First-principles data

## MoSeTe (space group No. 186), biaxial ε∥ = -1%, (0001) plane
PBE+D3(BJ) results
remark: without LO-TO splitting
ω_max(Γ): 324 cm-1

## Sn2SSe (space group No. 166)
PBEsol results
C44: 52.72 GPa
Poisson's ratio (Hill): 0.265
isotropic aggregate VP: 4.278 km s⁻¹
polycrystalline shear wave velocity: 2.420 km s⁻¹
Debye temperature from elastic wave velocities: 271.9 K

## KBiTi2O6 (space group No. 225), under 4 GPa pressure
revPBE results
remark: doubtful
mh* (harmonic average over directions): 1.382 m_0

## Sr2InTaO6 (space group No. 123)
MACE-MPA-0 (machine-learned potential) results
incompressibility: 147 GPa

## Mn2Ni4AuSi (space group R-3m)
PBEsol results
formation energy per atom: -0.21 eV/atom

## Pt6STe5 (space group No. 8), +5.4% shear deformation between [100] and [010]
PBEsol results
mean nearest-neighbour distance: 2.504 Å
shortest S nearest-neighbour distance: 2.342 Å
maximum first-shell S–neighbour separation r_max: 2.344 Å

## Sn3CuO4 (space group No. 99)
rev-vdW-DF2 results
volume: 17.5 A^3/atom

## MgCdZn2O4 (space group No. 38)
PBE results
maximum first-shell Cd–neighbour separation r_max: 2.253 Å

## cubic perovskite KBiO3 (space group Pm-3m)
LDA results
volume: 14.8 A^3/atom

## HfZr2TiN4 (space group No. 22)
LDA results
calculated bandgap energy: 0.00 eV

## rock-salt indium mononitride (space group No. 225)
WC results
Poisson's ratio (Hill): 0.244
isotropic aggregate VP: 6.136 km s⁻¹
polycrystalline shear wave velocity: 3.572 km s⁻¹
Debye temperature from elastic wave velocities: 503.9 K
lab value: InN (P63mc): Debye temperature = 660 K (calorimetric, fit over narrow temperature range, heat capacity Debye fit)

## InGaSeTe (space group P-6m2)
AM05 results
remark: doubtful: it includes the strain energy of another functional's geometry
formation energy per atom: -0.39 eV/atom

## Pb2ZrSnO6 (space group No. 123)
r²SCAN+rVV10 results
remark: doubtful: it includes the strain energy of another functional's geometry
formation energy per atom: -2.26 eV/atom

## Al3PAsSb (space group No. 156)
PET-OMat-S (machine-learned potential) results
volume: 24.7 A^3/atom

## ZrS2 (space group Fd-3m)
SevenNet-0 (machine-learned potential) results
remark: without LO-TO splitting
ω_max(Γ): 320 cm-1
lab value: ZrS2 (1T trigonal (phase I), P-3m1): highest zone-centre phonon = 332.7 cm⁻¹ (powder, Raman scattering)

## GeBiSbTe4 (space group No. 119)
PET-OMat-S (machine-learned potential) results
lowest optical phonon frequency at Γ (imaginary shown as negative): -89.13 cm-1